ScNi4Sn in F-43m, double counting: fixed, kelvin: 600; PBEsol+DMFT at 600 K with a fixed double counting, paramagnetic; paramagnet's gap by DMFT 0.0 eV; mass enhancement by DMFT 1.4; electronic heat capacity coefficient γ by DMFT, per formula unit 15.6 mJ/(mol K²); paramagnet's largest lasting local moment along one axis by DMFT 0.1 μB; largest instantaneous local moment along one axis by DMFT 1.01 μB
La1 Mn1 O3 in R-3c, double counting: following, kelvin: 600; PBEsol+DMFT at 600 K, paramagnetic; paramagnet's gap by DMFT 0.0 eV; paramagnet's largest lasting local moment along one axis by DMFT 3.9 μB; largest instantaneous local moment along one axis by DMFT 3.99 μB; vs measured: La1 Mn1 O3 (orthorhombic perovskite, Pnma): band gap 1.3 eV
Al4 Co8 Fe3 Ti1 in Pm-3m, double counting: fixed, kelvin: 1200; PBEsol+DMFT at 1200 K with a fixed double counting, paramagnetic; paramagnet's gap by DMFT 0.0 eV; paramagnet's largest lasting local moment along one axis by DMFT 2.4 μB; largest instantaneous local moment along one axis by DMFT 2.69 μB
Ni1 Sb1 Ti1 in F-43m, double counting: fixed, kelvin: 600; PBEsol+DMFT at 600 K with a fixed double counting, paramagnetic; paramagnet's gap by DMFT 0.0 eV; mass enhancement by DMFT 1.3; electronic heat capacity coefficient γ by DMFT, per formula unit 8.9 mJ/(mol K²); paramagnet's largest lasting local moment along one axis by DMFT 0.3 μB; largest instantaneous local moment along one axis by DMFT 1.68 μB
K2NiF4-type Sr2CrO4, u: 7.5, double counting: following, kelvin: 600; PBEsol+DMFT at 600 K with U = 7.5 eV, paramagnetic; paramagnet's gap by DMFT 0.0 eV; mass enhancement by DMFT 4.7; electronic heat capacity coefficient γ by DMFT, per formula unit 105.0 mJ/(mol K²); paramagnet's largest lasting local moment along one axis by DMFT 1.9 μB; largest instantaneous local moment along one axis by DMFT 2.32 μB; vs measured: Sr2CrO4 (I4/mmm): band gap 0.3 eV (film, in-plane optical conductivity)
Co2 Ir1 Pd2 in P63/mmc, double counting: fixed, kelvin: 600; PBEsol+DMFT at 600 K with a fixed double counting, paramagnetic; paramagnet's gap by DMFT 0.0 eV; mass enhancement by DMFT 2.3; electronic heat capacity coefficient γ by DMFT, per formula unit 56.8 mJ/(mol K²); paramagnet's largest lasting local moment along one axis by DMFT 1.1 μB; largest instantaneous local moment along one axis by DMFT 1.77 μB
Ti2Fe2Ru2SnSb in R-3m, double counting: fixed, kelvin: 600; PBEsol+DMFT at 600 K with a fixed double counting, paramagnetic; paramagnet's gap by DMFT 0.0 eV; mass enhancement by DMFT 2.2; electronic heat capacity coefficient γ by DMFT, per formula unit 61.4 mJ/(mol K²); paramagnet's largest lasting local moment along one axis by DMFT 0.8 μB; largest instantaneous local moment along one axis by DMFT 1.81 μB
F4 Mn1 Na1 in C2/c, double counting: following, kelvin: 600; PBEsol+DMFT at 600 K, paramagnetic; paramagnet's gap by DMFT 3.9 eV; paramagnet's largest lasting local moment along one axis by DMFT 3.9 μB; largest instantaneous local moment along one axis by DMFT 3.98 μB
YCrFeSi2 in I-4m2, j: 0.62, double counting: fixed, kelvin: 600; PBEsol+DMFT at 600 K with J = 0.62 eV and a fixed double counting, paramagnetic; paramagnet's gap by DMFT 0.0 eV; paramagnet's largest lasting local moment along one axis by DMFT 1.8 μB; largest instantaneous local moment along one axis by DMFT 2.59 μB
S1 V1 in P63/mmc, double counting: following, kelvin: 600; PBEsol+DMFT at 600 K, paramagnetic; paramagnet's gap by DMFT 0.3 eV; paramagnet's largest lasting local moment along one axis by DMFT 2.8 μB; largest instantaneous local moment along one axis by DMFT 2.94 μB
Al8 Fe4 Zr1 in I4/mmm, double counting: fixed, kelvin: 600; PBEsol+DMFT at 600 K with a fixed double counting, paramagnetic; paramagnet's gap by DMFT 0.0 eV; mass enhancement by DMFT 2.6; electronic heat capacity coefficient γ by DMFT, per formula unit 153.3 mJ/(mol K²); paramagnet's largest lasting local moment along one axis by DMFT 1.0 μB; largest instantaneous local moment along one axis by DMFT 1.90 μB
NiAs-type TiSe in P63/mmc, double counting: fixed, kelvin: 600; PBEsol+DMFT at 600 K with a fixed double counting, paramagnetic; paramagnet's gap by DMFT 0.0 eV; mass enhancement by DMFT 1.7; electronic heat capacity coefficient γ by DMFT, per formula unit 8.4 mJ/(mol K²); paramagnet's largest lasting local moment along one axis by DMFT 0.5 μB; largest instantaneous local moment along one axis by DMFT 1.72 μB